## orthorhombic BaSi₆N₈ [Imm2, orthorhombic], C replacing N (site 1 of 3), 6.25% C
DFT (PBEsol) results
lattice constant a: 7.901 Å
lattice constant b: 9.462 Å
lattice constant c: 4.853 Å
mean distance from the doped site to its 2 nearest neighbours: 1.770 Å
change in volume per atom: 0.919 %

## orthorhombic Si₂CGe [Pmn2₁, orthorhombic], Al replacing Si (3-fold site), 6.25% Al
DFT (PBEsol) results
lattice constant a: 3.369 Å
lattice constant b: 7.161 Å
lattice constant c: 4.937 Å
mean distance from the doped site to its 3 nearest neighbours: 2.061 Å
change in volume per atom: 0.735 %

## trigonal CaGaGeH [P3m1, trigonal]
DFT (PBE) results
lattice constant a: 4.166 Å
lattice constant c: 4.811 Å
expt.: a = 4.151, c = 4.8 Å (diffraction)

## trigonal selenium [P3₁21, trigonal], As substitutional, 1 in 27
PBE+D3(BJ) results
lattice constant a: 4.035 Å
lattice constant c: 5.109 Å
mean distance from the doped site to its 2 nearest neighbours: 2.475 Å
change in volume per atom: -2.115 %

## rhombohedral MgSnSSe [R3m, rhombohedral], Cu replacing Mg, 1 in 7
DFT-LDA results
lattice constant a: 3.894 Å
lattice constant c: 19.52 Å
mean distance from the doped site to its 6 nearest neighbours: 2.736 Å
change in volume per atom: -1.414 %

## rhombohedral Sc₂YAl₂N₅ [R3̄m, rhombohedral], C replacing N (next to 3 Al and 3 Sc), 5% C
DFT (PBEsol) results
lattice constant a: 3.135 Å
lattice constant c: 37.76 Å
mean distance from the doped site to its 6 nearest neighbours: 2.185 Å
change in volume per atom: 0.656 %

## orthorhombic Ni₂Cu₃ [Immm, orthorhombic]
DFT (PBE) results
lattice constant a: 2.526 Å
lattice constant b: 3.583 Å
lattice constant c: 12.67 Å
density: 8.917 g/cm³
mean distance to the nearest neighbour: 2.491 Å
shortest distance between two atoms: 2.482 Å

## trigonal Pb₃S₂Se [P3̄m1, trigonal]
DFT (PBEsol) results
lattice constant a: 4.221 Å
lattice constant c: 10.35 Å

## sulvanite-type copper tantalum sulfide, As replacing S, 1 in 16
DFT (PBE) results
lattice constant a: 5.579 Å
mean distance from the doped site to its 4 nearest neighbours: 2.468 Å
change in volume per atom: 0.664 %

## FeSi-type ruthenium monosilicide [P2₁3, cubic]
DFT-LDA results
lattice constant a: 4.664 Å
expt.: a = 4.7 Å (cubic, T^4)

## rhombohedral GeSiCSn [R3m, rhombohedral], Bi replacing Sn, 1 in 7
DFT (PBEsol) results
lattice constant a: 3.757 Å
lattice constant c: 18.38 Å
mean distance from the doped site to its 3 nearest neighbours: 2.464 Å
change in volume per atom: 1.895 %

## monoclinic germania [C2/m, monoclinic], vanadium replacing Ge (5-fold site), 1 in 12
DFT (PBE) results
lattice constant a: 11.38 Å
lattice constant b: 3.737 Å
lattice constant c: 6.658 Å
mean distance from the doped site to its 5 nearest neighbours: 1.886 Å
change in volume per atom: 0.492 %

## monoclinic Li₂VO₂ [C2/m, monoclinic]
DFT (PBEsol) results
lattice constant a: 5.151 Å
lattice constant b: 3.120 Å
lattice constant c: 5.258 Å

## zinc blende gallium phosphide
DFT (PBE) results
lattice constant a: 5.504 Å
density: 4.012 g/cm³
mean distance to the nearest neighbour: 2.383 Å
shortest distance between two atoms: 2.383 Å
expt.: a = 5.45 Å (300 K), density 4130 kg/m³ (cubic -43m)

## monoclinic Zr₂N₂S [C2/m, monoclinic], under +2.4% of biaxial strain in the (11-20) plane
DFT (PBEsol) results
lattice constant a: 6.375 Å
lattice constant b: 3.521 Å
lattice constant c: 6.523 Å

## trigonal SnSSe [P3̄m1, trigonal], Bi replacing Se, 1 in 8
PBE+D3(BJ) results
lattice constant a: 3.745 Å

## hexagonal gallium(II) sulfide [P6₃mc, hexagonal]
PBE+D3(BJ) results
lattice constant a: 3.591 Å
lattice constant c: 30.82 Å
density: 3.928 g/cm³
mean distance to the nearest neighbour: 2.341 Å
mean spacing of the layers: 7.705 Å
expt.: GaS (P63/mmc): density 3.86 g/cm³ (298 K)

## Sn3GeO8 [Immm]
DFT (PBE) results
lattice constant a: 6.320 Å
lattice constant b: 6.714 Å
lattice constant c: 6.732 Å

## monoclinic TaNbO₅ [Pm, monoclinic], N replacing O (site 3 of 5), 20% N
DFT (PBEsol) results
lattice constant a: 3.887 Å
lattice constant b: 3.871 Å
lattice constant c: 6.850 Å
mean distance from the doped site to its 3 nearest neighbours: 2.072 Å
change in volume per atom: 2.563 %

## MoReS2Te2 [Imm2]
r2SCAN meta-GGA results
lattice constant a: 7.014 Å
lattice constant b: 7.348 Å
lattice constant c: 10.33 Å

## 4H-silicon carbide, B replacing Si (site 2 of 2), 1 in 16
r2SCAN meta-GGA results
lattice constant a: 3.054 Å
lattice constant c: 10.03 Å
mean distance from the doped site to its 4 nearest neighbours: 1.766 Å
change in volume per atom: -1.905 %

## rhombohedral Li₂PtOsO₆ [R3̄, rhombohedral], Ta replacing Os, 1 in 4
DFT (PBE) results
lattice constant a: 5.150 Å
lattice constant c: 13.41 Å
mean distance from the doped site to its 6 nearest neighbours: 1.978 Å
change in volume per atom: 0.983 %

## triclinic In₃GaTe₄ [P1̄, triclinic], Cd replacing In (site 1 of 2), 1 in 12
r2SCAN meta-GGA results
lattice constant a: 4.355 Å
lattice constant b: 7.487 Å
lattice constant c: 7.520 Å
mean distance from the doped site to its 6 nearest neighbours: 3.055 Å
change in volume per atom: -0.528 %

## trigonal CdZnSe₂ [P3m1, trigonal], P replacing Se (next to 3 Cd and 1 Zn), 1 in 18
r2SCAN meta-GGA results
lattice constant a: 4.134 Å
lattice constant c: 6.900 Å
mean distance from the doped site to its 4 nearest neighbours: 2.441 Å
change in volume per atom: -0.780 %